{"formula": "ordered PbSe0.75Te0.25", "sg": "C2/m, No. 12", "xc": "WC", "computed smallest direct gap [eV]": 0.293}
{"formula": "SrCaSn2O6", "sg": "Pmma", "case": "Pmma order with 33% unlike pairs", "xc": "r2SCAN+D3(BJ)", "remark": "doubtful: it includes the strain energy of another functional's geometry", "formation energy [eV/atom]": -2.59}
{"formula": "L12 Fe3Ga", "xc": "WC", "volume [Å³/atom]": 11.9, "observed": "volume 12.67 Å³/atom (diffraction)"}
{"formula": "orthorhombic barium metatitanate", "case": "+1% [010] uniaxial strain", "xc": "DFT-PBE", "remark": "without LO-TO splitting", "highest zone-center phonon [cm-1]": 558, "observed": "unstrained BaTiO3 (Amm2): highest zone-centre phonon 532 cm⁻¹ (Raman scattering)"}
{"formula": "VWCrN3", "sg": "P3m1", "xc": "DFT (LDA)", "remark": "doubtful: it includes the strain energy of another functional's geometry", "formation energy [eV/atom]": -1.00}
{"formula": "hafnium trisulphide", "sg": "P21/m, No. 11", "case": "-3% [001] uniaxial strain, lateral dimensions fixed", "xc": "DFT-PBE", "computed smallest direct gap [eV]": 1.099, "observed": "HfS3 (monoclinic ZrSe3-type, P21/m): smallest direct gap 2.3 eV (nanostructure, UV-vis-NIR absorption)"}
{"formula": "GeSi2N4", "sg": "Imma, No. 74", "case": "+1.6% (001) biaxial strain, out-of-plane dimension fixed", "xc": "DFT-PBE", "energy relative to the unstrained cell [meV/atom]": 8.669, "mean in-plane stress, positive in tension [GPa]": 9.219}
{"formula": "wurtzite aluminium arsenide", "sg": "P63mc, No. 186", "case": "fixed GaAs cell", "xc": "GFN1-xTB (tight binding)", "shear modulus (Hill average) [GPa]": 25.83, "Young's modulus (Hill average) [GPa]": 61.87, "elastic constant C11 [GPa]": 71.04, "elastic constant C12 [GPa]": 19.40, "elastic constant C13 [GPa]": 9.87, "elastic constant C33 [GPa]": 87.04, "observed": "unstrained AlAs (F-43m): shear modulus 42.4 GPa, Young's modulus 116 GPa"}
{"formula": "magnesium titanium trioxide", "sg": "R3m, No. 160", "xc": "GW (G0W0 from LDA)", "computed smallest direct gap [eV]": 4.680, "observed": "MgTiO3 (geikielite, R-3): band gap 3.7 eV"}
{"formula": "ordered In0.5Ga0.5N", "sg": "P3m1, No. 156", "case": "ε_biax = +0.75% in the (0001) plane", "xc": "GFN1-xTB (tight binding)", "lowest optical phonon at the zone centre (negative if imaginary) [cm⁻¹]": 78.82}
{"formula": "diantimony trisulfide", "sg": "C2/m, No. 12", "xc": "PBE+D4", "volume [Å³/atom]": 23.8, "observed": "Sb2S3 (Pnma): volume 24.25 Å³/atom (173 K, diffraction)"}
{"formula": "t-lanthanum orthoniobate", "case": "ε_biax = +0.5% in the (001) plane", "xc": "DFT-r2SCAN", "energy relative to the unstrained cell [meV/atom]": 0.551, "mean in-plane stress, positive in tension [GPa]": 1.234}
{"formula": "ordered Zr0.5Ti0.5SnTe4", "sg": "P2/m, No. 10", "xc": "PBE+D3(BJ)", "density [g/cm³]": 6.528, "mean distance to the nearest neighbour [Å]": 2.845, "lattice constant a [Å]": 6.286, "lattice constant b [Å]": 3.864, "lattice constant c [Å]": 14.64, "β of the conventional cell [°]": 91.94}
{"formula": "Sn2ZrTiO6", "sg": "P4mm", "xc": "DFT-PBEsol", "electron effective mass [m_e]": 0.32}
{"formula": "La2ScFeO6", "sg": "P4/mmm", "case": "at 9 GPa", "xc": "DFT-PBE", "density of states within about 0.2 eV of the Fermi level [states/eV per atom]": 0.377, "spin polarisation near the Fermi level [%]": -78.69, "largest spin moment on one atom [μB]": 1.986}
{"formula": "CrMnTe2", "sg": "Pmma, No. 51", "case": "initial structure Pmc2_1", "xc": "DFT-r2SCAN", "remark": "doubtful: it relaxed to a cell whose proportions differ from the given one's by over 8%", "computed band gap [eV]": 0.00}
{"formula": "PbGeCSi", "sg": "Pm, No. 6", "xc": "WC", "remark": "doubtful: it includes the strain energy of another functional's geometry", "formation energy [eV/atom]": 0.57}
{"formula": "Cd2SeTe", "sg": "R3m", "case": "+1% biaxial strain in the (0001) plane", "xc": "PET-MAD-S 1.6+D3(BJ) (machine-learned potential)", "lowest optical phonon at the zone centre (negative if imaginary) [cm⁻¹]": 26.32}
{"formula": "Mg2Pb", "sg": "Fm-3m", "xc": "DFT (LDA)", "bulk modulus [GPa]": 42, "observed": "bulk modulus 38.6 GPa (Voigt average from measured stiffnesses)"}
{"formula": "ZrSn3S8", "sg": "R-3m", "case": "+0.8% uniaxial strain along [0001]", "xc": "DFT-PBE", "lowest optical phonon at the zone centre (negative if imaginary) [cm⁻¹]": -28.83}
{"formula": "ordered TiSi0.5Ge0.5", "sg": "Pmmm, No. 47", "case": "ε_biax = +1% in the (001) plane", "xc": "PBE+SOC", "density of states within about 0.2 eV of the Fermi level [states/eV per atom]": 0.599}
{"formula": "Ti2NbN3", "sg": "Immm", "xc": "DFT (LDA)", "remark": "doubtful: it includes the strain energy of another functional's geometry", "energy relative to the Pmmm order [meV/atom]": -9.079}
{"formula": "gallium monosulfide", "sg": "R-3m, No. 166", "case": "ε_biax = -1.2% in the (0001) plane", "xc": "DFT (LDA)", "lowest optical phonon at the zone centre (negative if imaginary) [cm⁻¹]": 73.01}
{"formula": "Ba2Sn2Se3Te3", "sg": "P-6m2", "xc": "DFT-PBE", "density [g/cm³]": 5.629, "mean distance to the nearest neighbour [Å]": 3.027, "lattice constant a [Å]": 7.375, "lattice constant c [Å]": 7.088, "mean distance from the Sn site to its 8 nearest neighbours [Å]": 3.062}
{"formula": "C2Si", "sg": "P3m1", "xc": "Tersoff (force field)", "remark": "without LO-TO splitting", "highest zone-center phonon [cm-1]": 1343}
{"formula": "monoclinic tantalum(IV) telluride", "sg": "C2/m, No. 12", "case": "-2% [100] uniaxial strain", "xc": "PBE+D3(BJ)", "density of states within about 0.2 eV of the Fermi level [states/eV per atom]": 0.357, "energy relative to the unstrained cell [meV/atom]": 2.098, "uniaxial stress, positive in tension [GPa]": -1.361}
{"formula": "SnPbGe2", "sg": "P-4m2, No. 115", "case": "-2% [001] uniaxial strain", "xc": "DFT-PBEsol", "volume [Å³/atom]": 29.7}
{"formula": "InAlSeTe2", "sg": "R3m", "xc": "rVV10", "density [g/cm³]": 5.519, "mean distance to the nearest neighbour [Å]": 2.838, "lattice constant a [Å]": 4.086, "lattice constant c [Å]": 29.72, "mean distance from the Al site to its 6 nearest neighbours [Å]": 2.818}
{"formula": "AuInO2", "sg": "P63/mmc, No. 194", "xc": "DFT-PBE", "remark": "doubtful", "density of states within about 0.2 eV of the Fermi level [states/eV per atom]": 0.103}
{"formula": "indium monophosphide", "sg": "R-3m, No. 166", "xc": "DFT-PBE", "volume [Å³/atom]": 26.5, "observed": "InP (F-43m): volume 25.27 Å³/atom (diffraction)"}
{"formula": "Ga2AlP2As", "sg": "I-4m2, No. 119", "xc": "GFN1-xTB (tight binding)", "bulk modulus [GPa]": 65}
{"formula": "SnTi2O6", "sg": "C2", "xc": "DFT-PBEsol", "formation energy [eV/atom]": -2.47}